TPSS predicts that Sc4InN5 (space group R-3m) has a computed largest energy gap near the Fermi level of 0.504 eV and a computed ε(lowest unoccupied) − ε(highest occupied) of 0.504 eV.
HSE06@PBE gives a neutral Te monovacancy (V_{Te}) (next to 4 Mg) in trigonal Mg2CdZnTe4 (space group P3m1) (32-atom simulation cell) a computed largest energy gap near the Fermi level of 1.598 eV and a computed ε(lowest unoccupied) − ε(highest occupied) of 1.598 eV.
LDA predicts that a neutral O monovacancy (V_{O}) (site 4 of 4) in monoclinic Y2TaNbO8 (space group C2) (24-atom simulation cell) has a computed largest energy gap near the Fermi level of 2.691 eV and a computed ε(lowest unoccupied) − ε(highest occupied) of 0.795 eV.
PBEsol predicts that a neutral H interstitial defect (H_{i}) in zinc-blende SiGe (32-atom simulation cell) has a computed largest energy gap near the Fermi level of 0.398 eV and a computed ε(lowest unoccupied) − ε(highest occupied) of 0.000 eV. Experimentally, Si0.5Ge0.5 (alloy, amorphous) has an optical gap of 1.45 eV (film, hydrogenated a-Si,Ge:H, about 50 at.% Ge, glow discharge, Tauc plot).
PBEsol gives a neutral P monovacancy (V_{P}) (site 5 of 5) in trigonal Ga3Al3P5As (space group P3m1) (36-atom simulation cell) a computed largest energy gap near the Fermi level of 0.307 eV and a computed ε(lowest unoccupied) − ε(highest occupied) of 0.000 eV.
HSE06@PBE predicts that rhombohedral KNbO3 (space group R3m) has a computed largest energy gap near the Fermi level of 4.145 eV and a computed ε(lowest unoccupied) − ε(highest occupied) of 4.145 eV.
LAK gives substitutional C on the N site (C_{N}) (site 2 of 6) in trigonal Y3Sc2AlN6 (space group P3m1) (5.56% C-doped) a computed largest energy gap near the Fermi level of 0.480 eV and a computed ε(lowest unoccupied) − ε(highest occupied) of 0.000 eV.
HSE06@PBE predicts that neutral antisite Bi on the Sb sublattice (Bi_{Sb}) in a sheet of SnBiSbS4 (28-atom simulation cell) has a computed largest energy gap near the Fermi level of 1.138 eV and a computed ε(lowest unoccupied) − ε(highest occupied) of 1.138 eV.
HSE06 gives Sn substituting for Ti in HfTiS4 (space group P-3m1) (1 in 4) (remark: doubtful) a computed largest energy gap near the Fermi level of 0.357 eV.
PBE predicts that a neutral O vacancy (next to 3 Ge) in GeSnO4 (space group Pmn21) (24-atom cell) has a computed largest energy gap near the Fermi level of 0.344 eV and a computed ε(lowest unoccupied) − ε(highest occupied) of 0.344 eV.
r2SCAN gives TiSiC2 (space group P3m1) a computed largest energy gap near the Fermi level of 1.242 eV and a computed ε(lowest unoccupied) − ε(highest occupied) of 1.242 eV.
HSE06@PBE gives trigonal MgCdZnO3 (space group P-3m1) a computed largest energy gap near the Fermi level of 2.002 eV and a computed ε(lowest unoccupied) − ε(highest occupied) of 2.002 eV.
r2SCAN+D3(BJ) gives substitutional Hg on the Ga site (Hg_{Ga}) in orthorhombic Ga2AlN3 (space group Imm2) (sublattice concentration 1/10) a computed largest energy gap near the Fermi level of 2.084 eV and a computed ε(lowest unoccupied) − ε(highest occupied) of 0.000 eV. When Ga2AlN3 (alloy, P63mc) is measured, the band gap is 4.09 eV (film, photoluminescence peak).
PBE0 predicts that a neutral Al vacancy (site 2 of 6) in Al6P5As (space group Pm) (24-atom cell) (remark: doubtful: the moment doesn't fit the electron count, so bands are partly filled on this k-mesh) has a computed largest energy gap near the Fermi level of 1.262 eV, a computed ε(lowest unoccupied) − ε(highest occupied) of 0.000 eV, a total magnetization of the cell of 0.750 Bohr magnetons and a largest local magnetic moment (spin contribution) of 0.250 Bohr magnetons.
HSE06@PBE gives wurtzite BeO (space group P63mc) (under +2.4% of biaxial strain in the (0001) plane) a computed largest energy gap near the Fermi level of 8.781 eV and a computed ε(lowest unoccupied) − ε(highest occupied) of 8.781 eV. When unstrained BeO (wurtzite, P63mc) is measured, the band gap is 10.6 eV.
HSE06@PBE gives monoclinic K2NaGaP2 (space group C2/c) a computed largest energy gap near the Fermi level of 2.015 eV and a computed ε(lowest unoccupied) − ε(highest occupied) of 2.015 eV.